DFT results

According to r2SCAN+rVV10, Np2BiRb3Te6 (C2/m) has a calculated band gap Eg of 1.49 eV.
According to r2SCAN+rVV10, C12H9ClN2S (P-1) has a density-of-states mass of conduction electrons of 6.3 m₀, a NC (300 K) of 4e+20 per cm³, an energy of the next conduction band above the lowest one of 0.06 eV, a mh of 7.7 m₀, an effective hole mass for density of states calculations of 8.3 m₀ and an effective DOS Nv (T = 300 K) of 6e+20 per cm³.
According to r2SCAN+rVV10, K2CaCdBi2 (Ibam) has a K 3p orbital occupancy per atom of 6.0, a mean energy of the filled potassium 3p states measured from the valence band edge of -14.61 eV, a Cd 4d orbital occupancy per atom of 10, a mean energy of the filled cadmium 4d states measured from the valence band edge of -8.36 eV, a Bi 6s orbital occupancy per atom of 1.8 and a mean energy of the filled bismuth 6s states measured from the valence band edge of -9.85 eV.
In the lab, Ag2EuSi2 (I4/mmm) shows a volume of 19.48 Å³/atom (diffraction). According to r2SCAN meta-GGA, Ag2EuSi2 (I4/mmm) has a mean atomic volume of 19.4 A^3/atom.